Simulation summary

r2SCAN+U predicts that Sr2VO9P2 [Cc, monoclinic] has a shear modulus μ of 57 GPa and an E-modulus of 144 GPa.
phonons at Γ and the response to a field (r2SCAN) predicts that Ruddlesden–Popper Sn2Sr3O7 [Cmc2_1, orthorhombic] has an AMSET input static dielectric constant ε_0 of 15.8 and an effective polar phonon energy of 55 meV.
r2SCAN+U+rVV10 gives Mn3NaBr8 [C2/m, monoclinic] an enthalpy of formation of -1.20 eV/atom.
r²SCAN predicts that a (10-11) slab of Ti3SiN2 [P6_3/mmc, hexagonal] has a surface energy σ of 1.91 J/m².
r2SCAN+rVV10 predicts that the (031) surface of Ba2Bi3 [Immm] has a surface energy σ of 0.60 J/m².
HSE06 gives W4Nb3La7O30 [P-1, triclinic] a magnetization M of 0.00 Bohr magnetons per atom.
r²SCAN gives Ta2Nb2C3 [R-3m] a D_calc of 11.17 g/cm^3, an atomisation energy per atom of 8.06 eV/atom and a density of states at the Fermi level of 0.23 per eV per atom.
BSE on r2SCAN gives tetragonal LaVO4 [I41/amd] an oxygen K-edge XANES linear dichroic signal of 1.37 Mb and a redshift of the first oxygen K-edge peak from the conduction band onset by the Bethe-Salpeter equation of 2.1 eV.
r²SCAN predicts that a (11-22) slab of quartz-type boron orthophosphate (remark: perhaps lowered by a distortion) has a surface energy σ of 1.14 J/m².
r²SCAN gives Sn2NiHf6 [P-62m, hexagonal] a shear modulus μ of 69 GPa and an E-modulus of 175 GPa.
r²SCAN predicts that Sn3(PO4)2 (tin(II) orthophosphate) [P2_1/c, monoclinic] has an enthalpy of formation of -1.99 eV/atom.
a fit to the RPA's screening (on r2SCAN's bands) predicts that Ca2BiF [P21/c] has a range-separation parameter μ of 1.14 Å⁻¹.
Meep, on r2SCAN+rVV10 gives BiGa2As [I-42d, tetragonal] a wire-grid extinction ratio (ER) at λ = 193 nm of 13.4 dB and a wire-grid transmission for the passed polarisation at 193 nm of 31 %.
r²SCAN predicts that a (10-1) slab of HfCuRbTe3 [P2_1/m, monoclinic] has a surface energy σ of 0.25 J/m².
Boltzmann equation in the hybrid HSE06 gives zinc-blende beryllium polonide a coherence fraction κ_C/κ_L at room temperature (HSE06, BTE) of 0.22 %, a κ_ph anisotropy ratio (max/min, 300 K, HSE06-BTE) of 1.00, a smallest eigenvalue of κ_lat (HSE06, phonon BTE, T = 300 K) of 57.27 W/(m·K), a mean relative phonon linewidth at room temperature (BTE, HSE06) of 0.51 % and a Tr(κ_ph)/3 at room temperature at the HSE06 level of 57.3 W/(m·K).
optB86b-vdW gives CaIn2 [P63/mmc] a magnetization M of 0.00 Bohr magnetons per atom.
HSE06 gives InPO4 (indium(III) phosphate) [Pnma, orthorhombic] (remark: without LO-TO splitting) a highest optical phonon frequency at Γ of 1167 cm^-1.
r²SCAN predicts that Sc2C [P-3m1] has a maximum on-site magnetic moment of 0.10 Bohr magnetons, a spontaneous magnetization of 0.00 T, an absolute spin polarisation at the Fermi level of 0.00 % and an energy of the lowest non-ferromagnetic order relative to the ferromagnetic state of -24 meV per magnetic atom.
r²SCAN gives VZrO4 [P2/c, monoclinic] a calculated Kane parameter E_p for the transition across the lowest direct bandgap of 0.02 eV.
HSE06 predicts that BaS3 [P-421m] has a calculated E_g of 2.48 eV. In the lab, BaS3 (P-421m) shows a band gap of 2.51 eV (nanostructure, diffuse reflectance).
PBEsol predicts that CrB-type HfAl [Cmcm] has a D_calc of 9.22 g/cm^3, an E_hull (compound itself excluded from the hull) of 18 meV atom⁻¹ and a density of states at the Fermi level of 0.55 per eV per atom. Measurements on it find a density of 9.07 g/cm³ (Bf type, powder, X-ray density from cell).
HSEsol predicts that ZnHg2S3 [Cmc2_1, orthorhombic] has a calculated E_g of 1.22 eV.
r²SCAN predicts that Hf2GaC [P63/mmc] has a spectral width of the hyperbolic region of 0.00 eV, a CIELAB chroma C*_ab of 6, a CIE 1976 lightness (L*) of 74.8, an a* value of 3, a CIELAB yellow-blue coordinate b* of 5 and a lowest plasma energy E_p over electric-field directions of 2.11 eV.
r²SCAN predicts that a (0001) slab of Tl6IO12 [R-3, rhombohedral] has a work function Φ of 5.22 eV.